Calculated properties

r²SCAN run on C6Hf5Ti [No. 164] finished: atomic volume = 12.1 Å³/atom
r²SCAN run on D022 VNi3 [I4/mmm] finished: atomic volume = 10.8 Å³/atom [lab value: volume 11.14 Å³/atom (diffraction)]
r²SCAN+U run on Cl4Ti [No. 14] finished: atomic volume = 32.1 Å³/atom [lab value: volume 29.62 Å³/atom (150 K, diffraction)]
r²SCAN+rVV10, averaged at 300 K run on Ag3InF6 [P-31c] finished: mean hole effective mass m_h* = 13.71 m0
G0W0@r²SCAN run on Ba2ClP [No. 166] finished: computed G₀W₀ quasiparticle band gap = 2.28 eV
r²SCAN run on Al2Ca2Ge2Te [No. 166] finished: density = 3.91 g/cm³, cohesive energy (E_coh) = 3.86 eV/atom
HSE run on FIOPb2 [No. 67] finished: computed E_g^dir = 3.46 eV, computed band gap including spin-orbit coupling = 2.67 eV
r²SCAN run on Bi15Ni27S16 [No. 1] finished: shear elastic modulus = 22 GPa, E = 59 GPa
HSE run on ordered Cu3Ta0.2Nb0.8S4 [No. 111] finished: computed band gap E_g = 2.63 eV
a learned potential, on slabs that it relaxed and DFT didn't run on AsBa2 [No. 164], face: (0 0 1) finished: average surface energy of the equilibrium crystal shape from slabs relaxed with a machine-learned potential rather than DFT = 0.33 J m⁻², surface area share of the dominant form in the equilibrium morphology (slabs relaxed by ML potential, not DFT) = 31 %, flatness of the equilibrium crystal shape from slabs relaxed with a machine-learning potential rather than DFT = 1.87, Wulff shape elongation (MLIP-relaxed slabs, no DFT relaxation) = 1, sphericity Ψ of the Wulff construction from slabs optimized with a machine-learned interatomic potential and not with DFT = 0.84, A({001})/A_total in the Wulff construction (slabs relaxed by MLIP only, not DFT) = 31 %
r²SCAN run on (103) CoGa6Na surface [No. 123], NSP calculation finished: work function φ = 3.74 eV
r²SCAN+rVV10 run on Cu4Sc3Te6 [C2/m] finished: formation energy = -0.73 eV/atom